Formula, Symmetry, Case, Theory, Result, experiment
AlAsSe, "P2₁/m, #11", -, rev-vdW-DF2, electron effective mass 0.28 m_e, -
RhSn, Pm-3m, -, MS2, volume 16.7 Å³/atom, RhSn (P213): volume = 16.92 Å³/atom (diffraction)
Ba₄BiO₆, "R-3c, #167", -, DFT (r2SCAN), calculated band gap 0.00 eV, -
FeNi₃, "I4/mmm, #139", -, HSE03, density of states within about 0.2 eV of the Fermi level 0.334 states/eV per atom; spin polarisation near the Fermi level -34.76 %; largest spin moment on one atom 3.450 μB, "FeNi3 (Pm-3m): ordered moment = 2.97 μB (for Fe, neutron diffraction)"
Co₂B₃, "P6₃/mmc, #194", cell parameters taken from Ru₂B₃, HISS, calculated band gap 0.00 eV, -
MgZn3S3Te, P3m1, +4.5% shear strain between [0001] and [1-100], DFT (r2SCAN), electron effective mass 0.21 m_e, -
HfTi₃Bi₂P₂, "P3m1, #156", -, DFT (r2SCAN), density of states within about 0.2 eV of the Fermi level 0.343 states/eV per atom, -
FeCo₂Ge₄, "C2/m, #12", "+2.4% biaxial strain in (001), no Poisson relaxation", DFT (PBEsol), mean distance to the nearest neighbour 2.312 Å; shortest distance from Ge to its first shell of neighbours 2.268 Å; longest distance from Ge to its first shell of neighbours 2.470 Å, -